GeSSe, sheet by SevenNet-0 (machine-learned potential) -> average in-plane Young's modulus of the sheet 47.08 N/m
W3MoS4Se4 (P-6m2) by GFN1-xTB (tight binding) -> theoretical bandgap energy 0.62 eV
Co2O4PdPt (C2/m) by PBE -> E_form -0.86 eV atom⁻¹
Ge2LaMn2 (I4/mmm), FM state by PBE -> density of electronic states g(E) within roughly 0.4 eV on either side of the Fermi level 0.663 states/eV per atom, spin polarisation in the vicinity of the Fermi level -23.05 %, maximum site-projected spin moment 1.996 μB [measured: Ge2LaMn2 (I4/mmm): ordered moment = 3.13 μB (for Mn, roughly, the total of in-plane spiral and ferromagnetic components, at 28 K, by neutron diffraction, on a powder)]
Al3As3GaSb (Cm), sheared by +3% between the [001] and [010] axes by PET-OMAD-S (machine-learned potential) -> strain energy per atom 2.459 meV atom⁻¹, τ 1.100 GPa
aluminum nitride, ε_[0001] = +2%, uniaxial by MEAM (force field) -> volume 10.5 Å3/atom [measured: unstrained AlN (P63mc): volume = 10.43 Å³/atom (diffraction)]
C6Si5Sn (Pm), ε_biax = +0.75% in the (001) plane by PBEsol -> electron band mass 0.29 m_0
Al8Cu2IrNi5 (Cmmm) by PBE (remark: doubtful: it includes the strain energy of another functional's geometry) -> E_form -0.56 eV atom⁻¹